First-principles data

orthorhombic SrCuH [Cmcm]
functional: r2SCAN meta-GGA
volume: 20 Å³ per atom

pyrite-type PtBi2 [Pa-3]
functional: GGA-PBEsol
volume: 25 Å³ per atom
experiment: volume 25.09 Å³/atom (diffraction)

orthorhombic BaI2 [Pmn21]
functional: r2SCAN+rVV10
volume: 48 Å³ per atom
experiment: BaI2 (Pnma): volume 42.18 Å³/atom (diffraction)

trigonal LiCuHgS2 [P3m1]
functional: r2SCAN meta-GGA
volume: 18 Å³ per atom